First-principles data

compound  space group  case  measured  functional  remark  result
PbNbO3  Pm-3m  -  -  DFT-LDA  -  N(E) within ~0.4 eV of EF 0.374 states/eV per atom
B1 scandium(III) nitride  -  Sn substitutional on Sc (Sn_Sc), sublattice concentration 1/16  -  GGA-PBE  -  N(E) within ~0.4 eV of EF 0.075 states/eV per atom
Nb5Te4  I4/m, no. 87  (001) face, 3.6 Å thick film  -  GGA-PBEsol  -  vacuum work function 4.1 eV
NiPdP  P31m, no. 157  neutral interstitial C (C_i), 27-atom supercell  -  LAK  -  N(E) within ~0.4 eV of EF 0.477 states/eV per atom
Nb2W3Mo2  C2/m  (100) surface, 4.9 Å film  -  GGA-PBE  -  vacuum work function 3.4 eV
Au4N3F3  C2, no. 5  (100) face, 13.4 Å thick film  -  RPBE+D3  -  EA 5.1 eV
L11 CuNi  R-3m, no. 166  neutral interstitial H (H_i), 32-atom supercell  -  r²SCAN  doubtful: two programs disagree under PBEsol  net spin magnetic moment per cell 4.153 Bohr magnetons
alpha-calcium difluoride  -  (111) face, 15.7 Å thick film  CaF2 (Fm-3m): ionisation energy = 11.96 eV (printed as work function, Fermi energy plus half the gap)  GGA-PBE  -  valence band maximum below the vacuum level 8.1 eV
cubic lanthanum dihydride  -  (311) face, 10.1 Å thick film  -  GGA-PBEsol  -  vacuum work function 2.5 eV
AlGa2ScO6  R3, no. 146  neutral Ga antisite on the Al site (Ga_Al), pure-element reservoirs, 40-atom supercell  -  GGA-PBE  -  E_form 3.0 eV
HfMoN2  P-6m2  neutral Mo vacancy, 32-atom cell, from the pure elements  -  PET-MAD-S 1.6 (machine-learned potential)  -  E_form -1.0 eV
Ge3SiO8  Cmmm, no. 65  neutral O self-interstitial (O_i), pure-element reservoirs, 24-atom supercell  -  r²SCAN  doubtful: it includes the strain energy of another functional's geometry  E_form 3.5 eV
Sc2GaN3  P-3m1, no. 164  -  -  GGA-PBEsol  doubtful: it includes the strain energy of another functional's geometry  ΔHf -1.4 eV/atom
ditantalum pentoxide (Ta2O5)  Cmmm, no. 65  (010) face, 19.7 Å thick film  bulk Ta2O5 (Amm2): band gap = 4.0 eV (powder, diffuse reflectance)  HSE06@PBE  -  calculated direct band gap 3.885 eV
YHfC4  Pmmm  -  -  PW91  doubtful: it includes the strain energy of another functional's geometry  ΔHf 0.2 eV/atom
GaB3As3Sb  Pmm2, no. 25  -  -  GGA-PBEsol  -  a-axis lattice constant 3.589 Å; unit-cell parameter b 3.597 Å; c 10.38 Å
Sn2CdZn3O8  Pm, no. 6  -  -  GGA-PBEsol  -  hole eff. mass (directional harmonic avg.) 1.289 m_0; Hill shear modulus 42.78 GPa; VRH Young's modulus 116.8 GPa; maximum phonon frequency at Γ (simulation cell) 692.3 1/cm
1T-stannic selenide  P-3m1, no. 164  freestanding sheet, 1-layer-thick film  -  PET-OMAD-S (machine-learned potential)  doubtful: it includes the strain energy of another functional's geometry  ΔHf -0.3 eV/atom
Mg2Cd4S3Se3  P-3m1, no. 164  neutral vacant Se site (Va_Se) (site 2 of 2), 36-atom supercell  -  GGA-PBE  doubtful: the average over energy may be far from the value at the Fermi level itself, and can even change the other way  N(E) within ~0.4 eV of EF 0.084 states/eV per atom
InLi  Pm-3m, no. 221  neutral vacant Li site (Va_Li), Li-rich limit, 32-atom supercell  -  DFT-LDA  doubtful: it includes the strain energy of another functional's geometry  E_form 1.0 eV
tungsten(VI) sulfide (WS3)  P4/ncc, no. 130  neutral S antisite on the W site (S_W), 32-atom supercell  -  GGA-PBE  doubtful  net spin magnetic moment per cell 0.223 Bohr magnetons; maximum spin magnetic moment on a single atom 0.076 Bohr magnetons
FeO  Fm-3m  -  volume = 10.12 Å³/atom (298 K, diffraction)  GGA-PBE  -  atomic volume 10 Å³/atom
CdMg2O3  P-3m1, no. 164  (10-10) face, 5.4 Å thick film  -  GGA-PBEsol  doubtful: it includes the strain energy of another functional's geometry  surface energy 2.5 J m-2
strontium iron arsenide (SrFe2As2)  I4/mmm, no. 139  (101) face, 7.5 Å thick film  -  GGA-PBE  doubtful  vacuum work function 3.4 eV
zinc gallium sulfide (ZnGa2S4)  I-42m, no. 121  (101) face, 4.7 Å thick film  -  r²SCAN  -  surface energy 0.6 J m-2
CaZnCu4O6  Pmm2  -  -  optB88-vdW  -  N(E) within ~0.4 eV of EF 0.339 states/eV per atom; ΔE_mix vs. Pmmn CaCu2O3 and Pmmn ZnCu2O3 6.000 meV per atom
In3As2Sb  I-4m2, no. 119  (100) face, 6.6 Å thick film  -  r²SCAN  -  EA 4.4 eV
quartz (silicon(IV) oxide)  P3221, no. 154  (0001) face, 10.9 Å thick film  SiO2 (quartz, P3121): mean surface energy = 0.78 J/m² (powder)  GGA-PBEsol  -  surface energy 2.4 J m-2
AlInO3  R3c  -  -  r²SCAN+D3(BJ)  doubtful: it includes the strain energy of another functional's geometry  ΔHf -2.5 eV/atom
β-hafnium chloronitride  -  neutral vacant Hf site (Va_Hf), pure-element reservoirs, 24-atom supercell  -  PBE+D3(BJ)  -  E_form 12.2 eV
BiScO2Se  Cmcm, no. 63  -  -  GGA-PBE  -  hole eff. mass (directional harmonic avg.) 0.485 m_0; maximum phonon frequency at Γ (simulation cell) 593.9 1/cm
Zr2Hf3S5Te5  P3m1, no. 156  I substitutional on Te (I_Te) (site 3 of 5), I doping level: 6.67%  -  PBE+D3(BJ)  -  N(E) within ~0.4 eV of EF 0.282 states/eV per atom